Calculated properties

At the r²SCAN+SOC level, ordered GaAsSe1.5Te1.5 (P2/m) (uniaxial ε_[010] = +1%, ε_⊥ = 0) shows a density of states within about 0.2 eV of the Fermi energy of 0.320 states/eV per atom.
At the TASK level, lithium titanium lead oxide (LiTiPb2O6) (R3) (uniaxially strained by +3% along [1-100]) shows a density of states within about 0.2 eV of the Fermi energy of 0.284 states/eV per atom.
According to TM, Ti2MnIr2PdAl2 (P-4m2) (+2.4% biaxial strain in the (001) plane, other dimensions held) has a density of states within about 0.2 eV of the Fermi energy of 0.355 states/eV per atom.
In the lab, unstrained Mn3B4 (Immm) shows an ordered moment of 0.44 μB (powder, for Mn, Mn at 4(g) site, neutron diffraction). According to r2SCAN, Mn3B4 (Immm) (-2.4% biaxial strain in the (100) plane, other dimensions held) has a density of states within about 0.2 eV of the Fermi energy of 0.347 states/eV per atom, a spin polarization ratio near the Fermi energy of 3.16 % and a largest single-site spin moment (m_max) of 2.244 μ_B.
At the LAK level, tantalum tungsten boride (Ta2WB6) (R-3m) (uniaxially strained by -2% along [11-20]) shows a density of states within about 0.2 eV of the Fermi energy of 0.321 states/eV per atom.
At the r²SCAN+SOC level, molybdenum phosphide (MoP2) (C2/m) (uniaxially strained by -1.2% along [001]) shows a density of states within about 0.2 eV of the Fermi energy of 0.242 states/eV per atom, an energy relative to the unstrained structure of 2.266 meV/atom and a tension-positive uniaxial stress of -3.848 GPa.
In experiments on unstrained MnAl (τ, P4/mmm), the ordered moment is 1.94 μB (for Mn). According to PBEsol+SOC, the Mn-Al compound MnAl (Pm-3m) (+0.8% (001) biaxial strain) has a density of states within about 0.2 eV of the Fermi energy of 1.025 states/eV per atom, a largest single-site spin moment (m_max) of 1.844 μ_B and a maximum absolute m_orb over all atomic sites of 0.035 μ_B.
According to PBEsol, SrAu5Zn (I-4m2) (at 10 GPa) (remark: doubtful) has a density of states within about 0.2 eV of the Fermi energy of 0.424 states/eV per atom.
According to rMS-RPBEl, gold germanide (Au7Ge) (Fm-3m) (remark: doubtful) has a density of states within about 0.2 eV of the Fermi energy of 0.317 states/eV per atom.
According to HSE06, the Zr-Tl compound ZrTl6 (Fm-3m) (remark: doubtful) has a density of states within about 0.2 eV of the Fermi energy of 0.501 states/eV per atom.
At the PBEsol level, yttrium iridium germanide (YIrGe2) (Cmcm) (at p = 3 GPa) shows a density of states within about 0.2 eV of the Fermi energy of 0.409 states/eV per atom.
According to HSE06, chromium copper zinc nitride (CrCu2ZnN) (P4/mmm) ((001)-plane biaxial strain: -4.5%, cell clamped out of plane) has a density of states within about 0.2 eV of the Fermi energy of 0.174 states/eV per atom, a spin polarization ratio near the Fermi energy of -20.25 % and a largest single-site spin moment (m_max) of 2.696 μ_B.
According to optB88-vdW, B2 LaIn has a density of states within about 0.2 eV of the Fermi energy of 0.623 states/eV per atom, an average Fermi velocity of 3.352 10⁵ m/s, a VRH shear modulus G of 19.18 GPa, an E_VRH of 51.18 GPa, an elastic stiffness constant C11 of 61.40 GPa and an elastic stiffness constant C12 of 46.61 GPa.
At the r2SCAN level, Ba3CaLa2N4 (Pm) (at 4.5 GPa) shows a density of states within about 0.2 eV of the Fermi energy of 0.296 states/eV per atom.
According to mBEEF, the Sr-Y-Mg-Ir compound SrYMg4Ir2 (Amm2) has a density of states within about 0.2 eV of the Fermi energy of 0.537 states/eV per atom.
According to PBEsol, the Sr-Pt-Cu compound Sr2PtCu (P63/mmc) (+1.5% (0001) biaxial strain) has a density of states within about 0.2 eV of the Fermi energy of 0.671 states/eV per atom, an energy relative to the unstrained structure of 4.454 meV/atom and a direction-averaged in-plane stress σ_ip (positive for tension) of 1.486 GPa.
According to PBEsol, vanadium manganese aluminum carbide (V3MnAl2C2) (P3m1) has a density of states within about 0.2 eV of the Fermi energy of 0.660 states/eV per atom, a spin polarization ratio near the Fermi energy of 13.74 % and a largest single-site spin moment (m_max) of 1.434 μ_B.
At the HSE12s level, the Y-Cr-Pt compound YCrPt6 (P4/mmm) shows a density of states within about 0.2 eV of the Fermi energy of 0.546 states/eV per atom, a spin polarization ratio near the Fermi energy of 42.33 % and a largest single-site spin moment (m_max) of 3.466 μ_B.
At the optB88-vdW level, SrMg2Hg6 (Immm) (+3.6% biaxial strain in the (001) plane, other dimensions held) shows a density of states within about 0.2 eV of the Fermi energy of 0.338 states/eV per atom.
At the r2SCAN level, ruthenium iridium silicide (RuIr4Si5) (Cmmm) (at the lattice parameters of RuCo4Si5) shows a density of states within about 0.2 eV of the Fermi energy of 0.533 states/eV per atom.
According to mBEEF, SbOBr2I (C2/m) has a density of states within about 0.2 eV of the Fermi energy of 0.325 states/eV per atom.
According to r2SCAN, Co4Pt3 (Imm2) has a density of states within about 0.2 eV of the Fermi energy of 0.806 states/eV per atom, a spin polarization ratio near the Fermi energy of -62.87 % and a largest single-site spin moment (m_max) of 2.099 μ_B.
At the HSE06 level, the Ba-Pd-Ga compound BaPd2Ga (R-3m) (-1.5% (0001) biaxial strain) shows a density of states within about 0.2 eV of the Fermi energy of 0.349 states/eV per atom and an average Fermi velocity of 6.008 10⁵ m/s.
When Co0.75Mn0.25 (alloy, Fm-3m) is measured, the ordered moment is 0.6 μB (for Co, average moment). According to LDA, the Mn-Co compound MnCo3 (P4/mmm) has a density of states within about 0.2 eV of the Fermi energy of 1.599 states/eV per atom, a spin polarization ratio near the Fermi energy of -24.22 % and a largest single-site spin moment (m_max) of 2.549 μ_B.